| compound | symmetry | system | observed | functional | remark | result |
|---|---|---|---|---|---|---|
| MgCd3Zn4O8 | P3m1, no. 156 | neutral magnesium on the zinc site (site 2 of 2), 32-site supercell | - | HSE06@PBE | - | calculated width of the largest electronic gap close to EF 2.132 eV; calculated energy of the lowest unoccupied state relative to the highest occupied state 2.132 eV |
| Mg4MnO5 | R-3m | neutral Mg vacancy (site 1 of 2), 40-atom cell | - | DFT-PBE | - | calculated width of the largest electronic gap close to EF 0.694 eV; calculated energy of the lowest unoccupied state relative to the highest occupied state 0.063 eV |
| WSSe | P-6m2, no. 187 | arsenic at the selenium position, 1 in every 8 substituted | WSSe (P3m1): optical gap = 1.9 eV (film, 1 layer, 0 K, photoluminescence) | PBE+D3(BJ) | - | calculated width of the largest electronic gap close to EF 0.721 eV; calculated energy of the lowest unoccupied state relative to the highest occupied state 0.000 eV |
| Zr3Ge3N8 | R3 | neutral N vacancy (next to 3 Ge), 28-atom cell | - | DFT (LDA) | doubtful: the moment doesn't fit the electron count, so bands are partly filled on this k-mesh | calculated width of the largest electronic gap close to EF 0.886 eV; calculated energy of the lowest unoccupied state relative to the highest occupied state 0.000 eV |
| c-silicon | - | substitutional phosphorus, 1 in every 32 substituted | undoped Si (diamond structure, Fd-3m): band gap = 1.1 eV (0 K) | DFT (LDA) | - | calculated width of the largest electronic gap close to EF 0.442 eV; calculated energy of the lowest unoccupied state relative to the highest occupied state 0.000 eV |
| Sn2S3Se | P3m1, no. 156 | aluminum at the tin position (next to 3 S and 3 Se), Al doping level: 12.5% | - | PBE+D3(BJ) | - | calculated width of the largest electronic gap close to EF 0.364 eV; calculated energy of the lowest unoccupied state relative to the highest occupied state 0.000 eV |
| fluorite calcium fluoride | - | silicon at the calcium position, 1 in every 8 substituted | undoped CaF2 (Fm-3m): band gap = 12.5 eV | HSE06@PBE | - | calculated width of the largest electronic gap close to EF 5.882 eV; calculated energy of the lowest unoccupied state relative to the highest occupied state 5.882 eV |
| HfZr3O8 | Amm2, no. 38 | - | - | DFT-r2SCAN | - | calculated width of the largest electronic gap close to EF 4.675 eV; calculated energy of the lowest unoccupied state relative to the highest occupied state 4.675 eV |
| KLiTe | P4/nmm, no. 129 | neutral missing tellurium atom, (001)-oriented, in-plane biaxial strain of +1.5%, supercell size 24 atoms | - | DFT-PBEsol | - | calculated width of the largest electronic gap close to EF 1.359 eV; calculated energy of the lowest unoccupied state relative to the highest occupied state 0.798 eV |
| Ba2ZrSnO6 | P4/mmm, no. 123 | neutral fluorine interstitial defect, 30-site supercell | undoped BaZr0.5Sn0.5O3 (alloy, Pm-3m): band gap = 4.2 eV (UV-vis diffuse reflectance at room temperature) | HSE06@PBE | - | calculated width of the largest electronic gap close to EF 3.097 eV; calculated energy of the lowest unoccupied state relative to the highest occupied state 3.097 eV; net μ_spin per cell 1 μ_B; max. atomic spin moment ms 0.326 μ_B |
| WMoSe4 | P-6m2, no. 187 | - | Mo0.5W0.5Se2 (monolayer, P63/mmc): optical gap = 1.63 eV (monolayer, 12 K, photoluminescence) | HSE03 | - | calculated width of the largest electronic gap close to EF 1.238 eV; calculated energy of the lowest unoccupied state relative to the highest occupied state 1.238 eV |
| SnGeO4 | Cmmm, no. 65 | - | - | HSE06@PBE | - | calculated width of the largest electronic gap close to EF 2.352 eV; calculated energy of the lowest unoccupied state relative to the highest occupied state 2.352 eV |